Simulation summary

Ge2Si3 [P-1], Sb substituting for Ge (next to 2 Ge and 2 Si), 1 in 16 by r2SCAN → lattice constant a 3.910 angstrom, lattice parameter b 5.553 angstrom, c-axis length 10.37 angstrom, mean dopant-site bond length (CN = 4) 2.608 angstrom, per-atom volume change ΔV/V<sub>0</sub> 0.928 %
O3-sodium cobalt oxide [R-3m] by PBE → lattice constant a 2.928 angstrom, c-axis length 15.60 angstrom [lab value: a = 2.886, c = 15.587 Å (O3-type layered, 300 K, hexagonal setting, synchrotron powder XRD)]
Sn4SiGe3 [P3m1] by PBEsol → lattice constant a 4.274 angstrom, c-axis length 14.22 angstrom
WMoSe4 [P-3m1], As substituting for Se (site 2 of 4), 4.17% As by rev-vdW-DF2 → lattice constant a 3.307 angstrom, c-axis length 25.91 angstrom, mean dopant-site bond length (CN = 3) 2.545 angstrom, per-atom volume change ΔV/V<sub>0</sub> -0.480 %
2H-molybdenum diselenide [P6<sub>3</sub>/mmc], W replacing Mo, sublattice concentration 1/8 by r²SCAN+D3(BJ) → lattice constant a 3.302 angstrom, c-axis length 13.01 angstrom, mean dopant-site bond length (CN = 6) 2.526 angstrom, per-atom volume change ΔV/V<sub>0</sub> 0.066 %
sinoite (disilicon dinitride oxide) by LDA → lattice constant a 8.859 angstrom, lattice parameter b 5.482 angstrom, c-axis length 4.833 angstrom, ρ<sub>calc</sub> 2.835 g/cm³, mean nearest-neighbour (NN) spacing 1.657 angstrom, average distance between Si and its 4 nearest neighbours 1.693 angstrom [lab value: a = 8.891, b = 5.478, c = 4.83 Å (diffraction, on the paper's own axes), density 2.81 g/cm³ (orthorhombic, theoretical (full) density)]
Mo6IrPt [Pm-3], Cu substituting for Pt, 1 in 4 by PBEsol → lattice constant a 4.940 angstrom, mean dopant-site bond length (CN = 12) 2.718 angstrom, per-atom volume change ΔV/V<sub>0</sub> -0.695 %
beta-gallium selenide [P6<sub>3</sub>/mmc], Ge replacing Ga, -0.8% biaxial strain in the (0001) plane, 1/16 doping by PBE+D3(BJ) → lattice constant a 3.737 angstrom, c-axis length 16.14 angstrom, mean dopant-site bond length (CN = 4) 2.537 angstrom, per-atom volume change ΔV/V<sub>0</sub> -0.113 %